r2SCAN+SOC gives La$_3$Sb$_2$S [P$\bar{3}$m1] a mean atomic volume of 31.9 A^3/atom.
PET-OMat-S (machine-learned potential) gives Hf$_3$NbNi$_2$ [Fmm2] a mean atomic volume of 17.3 A^3/atom.
OFR2 gives ZnAg$_2$TiS$_4$ [I$\bar{4}$] a mean atomic volume of 21.3 A^3/atom.
MS1 predicts that Ca₂AgCuAs₂ [P6̄m2] has a mean atomic volume of 21.5 A^3/atom.
HSE06 predicts that Cs$_5$CuSbAs [R3m] has a mean atomic volume of 42.6 A^3/atom.
PBEsol gives ZrPtGa [P63/mmc] a mean atomic volume of 16.7 A^3/atom.
LDA predicts that ZnPtSb [F$\bar{4}$3m] has a mean atomic volume of 19.3 A^3/atom.
PET-OMat-S (machine-learned potential) gives Mn$_2$As [P4/nmm] a mean atomic volume of 13.9 A^3/atom. In the lab, it shows a volume of 14.86 Å³/atom (diffraction).
PBEsol predicts that Ga3BP4 [R3m] has a mean atomic volume of 17.9 A^3/atom.
PET-OMat-S+D3(BJ) (machine-learned potential) gives GaAl3As4 [P-43m] (-3% biaxial strain in the (001) plane) a mean atomic volume of 22.1 A^3/atom.
r2SCAN predicts that cubic CdS [F$\bar{4}$3m] (uniaxial [111] strain of +0.8%) has a mean atomic volume of 25.5 A^3/atom. Experiment gives unstrained CdS (F-43m) a volume of 24.81 Å³/atom (diffraction).
r2SCAN+rVV10 gives Ca$_3$SeO$_6$ [R$\bar{3}$] a mean atomic volume of 12.0 A^3/atom.
HSE06 predicts that CdTl$_4$P$_4$S [R3m] (at p = 0.5 GPa) has a mean atomic volume of 26.8 A^3/atom.
r2SCAN predicts that Si [P2$_1$/m] (at p = 2 GPa) has a mean atomic volume of 20.3 A^3/atom. Experiment gives Si (Fd-3m) at ambient pressure a volume of 20.02 Å³/atom (diffraction).
LDA predicts that Zr$_2$Fe$_2$Al [Immm] has a mean atomic volume of 15.4 A^3/atom.
GFN1-xTB (tight binding) gives In$_3$BN$_4$ [P$\bar{4}$3m] a mean atomic volume of 14.0 A^3/atom.